Simulation summary

| Crystal | Space group | Functional | Result | lab value |
|---|---|---|---|---|
| Ni3MnLa2As4 | P-4m2, no. 115 | r²SCAN | Mn quadrupolar coupling constant C_Q (absolute value) 2.69 MHz; highest nuclear quadrupole resonance frequency of manganese 0.808 MHz | - |
| CuIr2O6 | P321 | r²SCAN | stiffness matrix element C11 396 GPa; stiffness matrix element C12 197 GPa; stiffness matrix element C13 203 GPa; stiffness matrix element C33 285 GPa; stiffness matrix element C44 156 GPa; stiffness matrix element C14 -2.9 GPa | - |
| Ag2SnBi | Pbcm | r2SCAN+rVV10 | unscreened Drude plasma energy 5.78 eV; minimum unscreened plasma energy over polarizations 5.47 eV; lowest plasmon excitation energy 11.40 eV; plasmonic quality factor −ε_1/ε_2 at 633 nm 1.3; percentage of solar radiation absorbed by an opaque slab 20 %; daylight transmission at 10 nm thickness 23 % | - |
| VBO3 (vanadium borate) | P21/m, no. 11 | r2SCAN+U | magnetic moment 0.4 μB/atom | VBO3 (R-3c): net moment = 0.362 μB/atom (from static magnetisation) |
| TiSnO4 | I41md | r²SCAN | m_e* (DOS) 1.2 m_e; N_C (300 K) 3.2e+19 cm⁻³; energy separation to the next conduction band 0.48 eV; m_h* 1.8 m_e; hole DOS effective mass 1.8 m_e; N_v at room temperature 6e+19 cm⁻³ | - |
| Fe2Sr3TeO9 | P-3m1, no. 164 | r2SCAN+U | G 78.5 GPa; elastic modulus 201 GPa; Poisson ratio 0.28; mass density 5.78 g/cm^3; bulk modulus B 151 GPa; universal elastic anisotropy index 0.41 | - |
| SrKBO3 | P63/mmc, no. 194 | r2SCAN+SOC | r²SCAN energy gap with spin-orbit interaction 3.46 eV | - |
| IrSrF6 | C2/m, no. 12 | r²SCAN | mass density 6.14 g/cm^3 | - |